Calculated properties

formula; symmetry; system; functional; remark; result; experimental value
alumina; P63/mmc; with the lattice vectors of Ga2O3; r2SCAN+SOC; -; theoretical band gap 4.1 eV; unstrained Al2O3 (phase not stated): band gap 8.7 eV
ordered Mg0.75Zn0.25Se0.25Te0.75; Cm; -; r²SCAN; -; "hole conductivity effective mass (directional harmonic mean) 0.450 m_0; VRH shear modulus G 16.56 GPa; VRH Young's modulus 43.96 GPa; νH 0.327; polycrystalline longitudinal sound velocity 3.977 km/s"; -
TaSnSSe3; P3m1; -; rVV10; -; atomic volume 24 Å^3/atom; -
AlB4N5; I-4; at 8 GPa; r²SCAN; without LO-TO splitting; top zone-centre optical mode 1071 cm⁻¹; -
CsNaPH; P3m1; under an applied pressure of 3 GPa; PBEsol+D4; -; "softest optical mode frequency at q = 0 (negative if unstable) 113.5 cm⁻¹; ε∞ (isotropic average) 5.291; n_avg (long-wavelength limit, mean over directions) 2.300; refractive index difference ne − no 0.004"; -
ordered Hg0.2Zn0.8S0.6Se0.4; R3m; -; GGA-PBEsol; doubtful: the gap is so narrow that the bands may be inverted; hole conductivity effective mass (directional harmonic mean) 0.188 m_0; -
BaCaZnTe3; Cmcm; +6.75% shear strain between [001] and [100]; DD-PBE0; -; theoretical min. direct gap 2.374 eV; -
Mg3In2Se6; R3; -; GW (G₀W₀@HSE06); -; theoretical band gap 2.6 eV; -
ordered Zn0.25Hg0.75Te; R3m; -; HSE; doubtful: it includes the strain energy of another functional's geometry; formation energy from the elements -0.3 eV per atom; -
Sr2Sn; Fm-3m; -; WC; -; "stiffness matrix element C44 13.66 GPa; νH 0.247; polycrystalline longitudinal sound velocity 3.520 km/s; polycrystalline transverse sound velocity 2.041 km/s; ΘD (elastic) 194.7 K"; -
TaTiVN3; P-6; -; r2SCAN+SOC; -; atomic volume 10 Å^3/atom; -
InBN2; P-4m2; -; GGA-PBEsol; without LO-TO splitting; top zone-centre optical mode 881 cm⁻¹; -
YGaOSe2; P4/nmm; -; AM05; -; atomic volume 19 Å^3/atom; -
KTl2TaO4; Cm; -; HSE; -; theoretical min. direct gap 4.262 eV; -
BaZrN2; P4/nmm; -; r²SCAN; doubtful: two programs disagree under PBEsol; theoretical band gap 1.5 eV; band gap 1.97 eV (polycrystal, optical absorption edge)
TaZr2Si3C6; P3m1; -; PET-MAD-S 1.6 (machine-learned potential); -; atomic volume 13 Å^3/atom; -
chalcopyrite copper aluminum diselenide; -; -; PET-OMat-S (machine-learned potential); -; atomic volume 22 Å^3/atom; volume 21.54 Å³/atom (diffraction)
ordered In0.25Ga0.25Al0.5N; R-3m; +1% biaxial strain parallel to (0001); RS-DDH; -; theoretical band gap 3.3 eV; -
Na2Pb2S3; C2/m; -; PET-OMAD-S (machine-learned potential); -; formation energy from the elements -0.8 eV per atom; -
Hf5W; P4/mmm; -; PET-OMat-S (machine-learned potential); -; softest optical mode frequency at q = 0 (negative if unstable) 51.66 cm⁻¹; -
magnesium boron nitride; P4/mmm; (001) biaxial strain, ε∥ = +3%, ε⊥ = 0; vdW-DF-cx; doubtful: the gap is so narrow that the bands may be crossed or inverted; theoretical band gap 0.0 eV; -
NaAuBaTeSe; P2; -0.8% uniaxial strain along [010]; r²SCAN; -; "lattice parameter a 7.731 Å; cell parameter along the b axis 5.139 Å; cell parameter along the c axis 8.626 Å; density ρ 5.679 g/cm3; mean nearest-neighbour distance 2.756 Å; shortest Na nearest-neighbour distance 3.028 Å"; -
ordered Mg0.4Cd0.6Se; R-3m; +1.8% shear deformation between [1-100] and [11-20]; r²SCAN; -; theoretical min. direct gap 1.150 eV; -
BeCdZn2Se4; Pmm2; -; PET-OMat-S (machine-learned potential); -; "VRH shear modulus G 26.69 GPa; VRH Young's modulus 69.09 GPa; νH 0.294; polycrystalline longitudinal sound velocity 4.258 km/s; polycrystalline transverse sound velocity 2.299 km/s; ΘD (elastic) 267.3 K"; -
CaLaRu2Sn2; P4mm; +3% biaxial strain in the (001) plane; MACE-MPA-0 (machine-learned potential); without LO-TO splitting; top zone-centre optical mode 170 cm⁻¹; -
NbSi; P213; -; WC; doubtful: it includes the strain energy of another functional's geometry; formation energy from the elements -0.5 eV per atom; -
BaLa2Ru; R3m; -; r²SCAN; -; "density of states within about 0.2 eV of the Fermi energy 0.755 states/eV per atom; Fermi-surface average of vF 2.812 10⁵ m/s"; -
YGaAlN3; P63mc; -; HSE; -; theoretical min. direct gap 3.327 eV; -
Zn4InGaO7; P63/mmc; (11-20) biaxial strain, ε∥ = -3.6%, ε⊥ = 0; PBE0; -; theoretical band gap 3.7 eV; Zn4InGaO7 (amorphous): optical gap 2.85 eV (298 K, nominal target composition, film Zn content differs, Tauc plot)
Ta2VMnCo2; C2/m; -; r²SCAN; doubtful; formation energy from the elements -0.2 eV per atom; -
Ni2CuAl3; Cmmm; under an applied pressure of 5 GPa; r²SCAN; without LO-TO splitting; top zone-centre optical mode 368 cm⁻¹; -
CaPb2MoO6; C2/m; -; GGA-PBEsol; -; atomic volume 14 Å^3/atom; -